Crystal & Space group & Case & Functional & Result & experiment \\
\hline
Cs2Pt3S2Se2 & Fmm2 & biaxially strained by +1% in the (001) plane & GGA-PBEsol & longest Pt–X distance (X = first-shell neighbor) 2.467 Å; perpendicular strain ε⊥ along the (001) normal -1.126 % & - \\
Ge2Ni3PtSi2 & Pm & - & GGA-PBEsol & formation energy from the elements -0.49 eV per atom & - \\
Si2TaTi & Pmmm & - & GGA-PBE & electronic density of states near the Fermi level (within about 0.2 eV) 0.544 states/eV per atom; Fermi-surface average of vF 5.031 10⁵ m/s & - \\
Zn2GeSiN4 & Pc & +2% uniaxial strain along [001], other dimensions held & GGA-PBEsol & mean NN distance 1.854 Å; shortest Ge–X distance (X in the first shell) 1.851 Å; longest Ge–X distance (X = first-shell neighbor) 1.872 Å & - \\
GeSiS4 & I-4 & +3% uniaxial strain along [001] & GGA-PBE & lowest zone-center optical phonon frequency (negative if imaginary) 99.20 cm-1 & - \\
HfO2 & P42/nmc & -1% biaxial strain in the (110) plane & GGA-PBEsol & V/N 10.6 Å³/atom & unstrained HfO2 (P21/c): volume = 11.53 Å³/atom (diffraction) \\
cubic Laves phase LaPt2 & - & - & r²SCAN & mass density 14.69 g/cm3; mean NN distance 2.924 Å; a-axis length 7.822 Å; Pt-site bond length averaged over the 6 nearest neighbours 2.765 Å & a = 7.781 Å (diffraction) \\
alpha-sodium hydroxide & Cmcm & external pressure of 3 GPa & GGA-PBE & a-axis length 3.375 Å; unit-cell edge length b 10.66 Å; unit cell dimension c 3.356 Å; mass density 2.199 g/cm3; mean NN distance 1.413 Å; shortest O–X distance (X in the first shell) 0.973 Å & NaOH (Cmcm) at ambient pressure: density = 2.03 g/cm³; NaOH (alpha, orthorhombic, Cmcm): a = 3.404 Å (300 K, Cmcm setting, synchrotron powder X-ray diffraction, on the paper's own axes) \\